Simulation summary

With optPBE-vdW, we obtain for ordered Si₂.₅Ge₁.₅C (R3m) (at 8 GPa) a mean atomic volume of 15.8 Å3/atom.
Calculations on SrCaPt₂Zn (Imm2) with MS-PBEl yield a mean atomic volume of 22.5 Å3/atom.
Calculations on Mg3ZnO4 (I4/mmm) with MACE-MPA-0 (machine-learned potential) yield a mean atomic volume of 9.8 Å3/atom.
With SCAN+rVV10, we obtain for Sr2Ag6AlGa3 (P-6m2) a mean atomic volume of 20.2 Å3/atom.
Calculations on Sc₂Al₃Ge (R3̄m) with PBEsol yield a mean atomic volume of 17.4 Å3/atom.
Calculations on CsNa₅H₄F₂ (Cmmm) with LDA yield a mean atomic volume of 16.2 Å3/atom.
Calculations on NaTiSe2 (I-4m2) with HSE06 yield a mean atomic volume of 25.7 Å3/atom.
Calculations on TaNb3As2P2 (Cm) (-3.6% biaxial strain in the (001) plane) with WC yield a mean atomic volume of 15.8 Å3/atom.
Calculations on Mg2Al2S3Te2 (P-3m1) (-1.6% biaxial strain in the (0001) plane) with rVV10 yield a mean atomic volume of 24.0 Å3/atom.
With PBEsol, we obtain for InBNP (R3m) (at 15 GPa) a mean atomic volume of 12.5 Å3/atom.
Calculations on Mg₂Si (magnesium silicide) (Fm3̄m) (at 3 GPa) with HSE06 yield a mean atomic volume of 20.2 Å3/atom. Experimentally, Mg2Si (Fm-3m) at ambient pressure has a volume of 21.34 Å³/atom (diffraction).
Calculations on V₅Mo₂ (I4/mmm) with vdW-DF3-opt1 yield a mean atomic volume of 13.6 Å3/atom.
With HISS, we obtain for MnPb (P2₁3) a mean atomic volume of 24.3 Å3/atom.
Calculations on Rb3BAs2 (C2/c) (at 1.5 GPa) with PBEsol0 yield a mean atomic volume of 31.2 Å3/atom. In experiments on Rb3BAs2 (C2/c) at ambient pressure, the volume is 34.62 Å³/atom (diffraction).
Calculations on CuCdAlS₃ (Cm) (+1% biaxial strain parallel to (001)) with optB88-vdW yield a mean atomic volume of 21.5 Å3/atom.
Calculations on MgPd5 (Cmmm) (-1.2% biaxial strain in the (001) plane) with PBEsol yield a mean atomic volume of 14.6 Å3/atom.
Calculations on GaAl₄N₂P₃ (I4̄m2) with LDA yield a mean atomic volume of 15.4 Å3/atom.
Calculations on Ti3Ir2PdGaAl2 (Amm2) with HSE06 yield a mean atomic volume of 15.1 Å3/atom.
Calculations on Ta₄CoSi (I422) with HSE06 yield a mean atomic volume of 15.6 Å3/atom.
Calculations on HfZrNiS₄ (Cm) (+2% biaxial strain parallel to (001)) with PET-OMat-S+D3(BJ) (machine-learned potential) yield a mean atomic volume of 18.8 Å3/atom.
With r²SCAN, we obtain for W₂IrRh (Cmmm) a mean atomic volume of 14.8 Å3/atom.
With optPBE-vdW, we obtain for CoPSe (cobalt phosphoselenide) (P2₁3) a mean atomic volume of 15.0 Å3/atom.
Calculations on ordered Sr₀.₅Ca₁.₅As (Immm) with SCAN+rVV10 yield a mean atomic volume of 28.4 Å3/atom.
With mBEEF, we obtain for NbTiSi (P6̄2m) a mean atomic volume of 15.6 Å3/atom.